Simulation summary

formula	space group	system	functional	volume [Å³ per atom]	measured
ruthenium	R-3m	-	TPSS	13.6	Ru (P63/mmc): volume = 13.55 Å³/atom (diffraction)
scandium disilicide	P21/m	-	AM05	16.1	ScSi2 (P6/mmm): volume = 15.02 Å³/atom (diffraction)
Ti3ReNi2	P4/mmm	+3% uniaxial strain along [100]	MS-B86bl	14.1	-
Sr5SSe4	I4/mmm	at 2 GPa	MACE-MPA-0 (machine-learned potential)	29.3	-
half-Heusler TiPdGe	-	-0.75% biaxial strain in the (110) plane	r²SCAN	17.2	unstrained TiPdGe (P-62m): volume = 15.52 Å³/atom (293 K, diffraction)
CdBeZn2S4	R3m	-	PET-OMat-S (machine-learned potential)	20.1	-
BaIr2As2	I4/mmm	-	r²SCAN	21.5	-
MnRhPtSn	F-43m	-	PBEsol	15.5	-
In2Al2P3As	R3m	-	r²SCAN	23.6	-
NbNi2	Immm	+3.6% biaxial strain in the (001) plane	vdW-DF-cx	13.2	-
PbTiTeO6	P312	-	SevenNet-0 (machine-learned potential)	14.6	-
Rb2KAu3Bi2	R-3m	-	PBEsol	32.2	-
SbNO	Cc	-0.5% biaxial strain in the (001) plane	MS2	19.8	-
InBiS	C2/m	-	r²SCAN+rVV10	29.9	-
Na3Ag2AuF6	C2/m	+0.8% biaxial strain in the (001) plane	rev-vdW-DF2	15.8	-
CaMg2NP	P4/mmm	-	MS2	16.4	-
HfTaNiSi3	Amm2	-	MACE-MPA-0 (machine-learned potential)	15.1	-
TiAl3-type Pd3In	-	-	HSE06	16.0	-
TiVN	P4/nmm	-	PET-OMat-S (machine-learned potential)	11.2	-
sulfur mononitride	P21/c	at 3 GPa	rev-vdW-DF2	14.7	-
ScHfSb	P4/nmm	-	r²SCAN	22.8	-
Cu2CdSnS2Te2	Fmm2	at 1 GPa	PBEsol	24.4	-
In3AlTe6	Cm	-	rVV10	33.9	-
wurtzite CdTe	P63mc	-1% uniaxial strain along [0001]	r²SCAN	35.1	unstrained CdTe (F-43m): volume = 34.01 Å³/atom (diffraction)